Computed values

formula; space group; case; theory; calculated bandgap energy [eV]; measured
AgAlS2; Fdd2, no. 43; -; r2SCANh; 3.14; AgAlS2 (I-42d): band gap 3.19 eV (single crystal, 300 K, thermoreflectance)
Ba4NiAgO8; Cmmm, no. 65; -; HSE06; 0.00; -
IrPt5Cu4; P4/mmm, no. 123; -; HSE06; 0.00; -
Cu3SbS4; P-43m, no. 215; P-43m order; HSE06; 0.00; Cu3SbS4 (famatinite, I-42m): band gap 0.74 eV (298 K)